When graphite (C) (P6₃/mmc, #194) is calculated with rev-vdW-DF2, the compression modulus is 161 GPa. Experiment gives C (P63/mmc) a bulk modulus of 33 GPa (graphite, 298 K).
We ran GFN1-xTB (tight binding) on cubic ordered PbTe₀.₇₅Se₀.₂₅ (Pm-3m, #221) and found that its compression modulus is 95 GPa.
We ran PBEsol on rock-salt SrS (Fm-3m) (-0.5% uniaxial strain along [001]) and found that its compression modulus is 54 GPa. Experimentally, unstrained SrS (Fm-3m) has a bulk modulus of 58 GPa (powder).
When KScTe2 (R-3m) is calculated with PBEsol, the compression modulus is 33 GPa.